Calculated properties

NbSb₂ [C2/m, no. 12], (010) biaxial strain, ε = -1.6% / DFT (r2SCAN) / average volume per atom 22.4 Å^3/atom [expt.: unstrained NbSb2 (C2/m): volume 22.35 Å³/atom (diffraction)]
Al₃AgCo₂ [Cm, no. 8], at a pressure of 1.5 GPa / DFT (PBEsol) / average volume per atom 13.1 Å^3/atom
NiAs-type PtSb [P6₃/mmc, no. 194], initial space group P63/mmc / PET-MAD-S 1.6 (machine-learned potential) / average volume per atom 20.9 Å^3/atom [expt.: volume 20.20 Å³/atom (diffraction)]
TiZnNd₂O₆ [P4/mmm, no. 123], at a pressure of 10 GPa / MACE-MPA-0 (machine-learned potential) / average volume per atom 11.6 Å^3/atom
Hf₂Ba₂P₃I₃ [P6̄m2, no. 187] / DFT (PBEsol) / average volume per atom 30.6 Å^3/atom
InTe [I4/mcm, no. 140] / DFT (PBE) / average volume per atom 33.6 Å^3/atom [expt.: InTe (Fm-3m): volume 29.22 Å³/atom (diffraction)]
CuRh₃ [Pmmm, no. 47] / DFT (PBE) / average volume per atom 13.6 Å^3/atom
PbCuNi₂ [P3m1, no. 156] / DFT (r2SCAN) / average volume per atom 13.8 Å^3/atom
AlMo₂W [Ama2, no. 40] / MACE-MPA-0 (machine-learned potential) / average volume per atom 15.4 Å^3/atom
SnHf₂GeO₈ [Cmm2, no. 35] / DFT (LDA) / average volume per atom 11.3 Å^3/atom
AlGa₂As₃ [P3m1, no. 156] / PET-OMat-S (machine-learned potential) / average volume per atom 23.7 Å^3/atom
MoGeSi [I4mm], +1.5% uniaxial strain along [001] / DFT (PBE) / average volume per atom 14.7 Å^3/atom
LaAs [P6₃/mmc, no. 194], NiAs-type before relaxation / DFT (r2SCAN) / average volume per atom 30.7 Å^3/atom [expt.: LaAs (Fm-3m): volume 28.72 Å³/atom (diffraction)]
CoMnAs₄ [P2/m, no. 10] / DFT (PBEsol) / average volume per atom 15.0 Å^3/atom
MgZn2O3 [Cm], Cm order with 44% unlike pairs / MACE-MPA-0+D3(BJ) (machine-learned potential) / average volume per atom 12.0 Å^3/atom
Ge₃C [P3m1, no. 156] / DFT (LDA) / average volume per atom 16.2 Å^3/atom
SiSn [Imm2] / DFT (r2SCAN) / average volume per atom 27.2 Å^3/atom
Sn₃Cu₂Ag₁₀Sb [Pm, no. 6], -1.6% strain applied along the [010] axis / DFT (r2SCAN) / average volume per atom 18.2 Å^3/atom
ordered W₀.₇₅Mo₀.₂₅Te₂ [Pm, no. 6], (001) biaxial strain, ε = +2% / PBE+D3(BJ) / average volume per atom 25.0 Å^3/atom
GeScInTe₄ [R3m, no. 160] / rev-vdW-DF2 / average volume per atom 29.7 Å^3/atom
ordered CdS₀.₇₅Se₀.₂₅ [R3m, no. 160] / PET-OMat-S+D3(BJ) (machine-learned potential) / average volume per atom 26.0 Å^3/atom
Nb₂CaSe₆ [P4₂/mnm, no. 136] / DFT (PBE) / average volume per atom 27.2 Å^3/atom
AlScGaInO₆ [R3, no. 146], +1% strain applied along the [0001] axis / CHGNet 0.3.0 (machine-learned potential) / average volume per atom 10.9 Å^3/atom
SiPt [I-4m2] / DFT (PBEsol) / average volume per atom 15.3 Å^3/atom [expt.: SiPt (Pnma): volume 14.95 Å³/atom (diffraction)]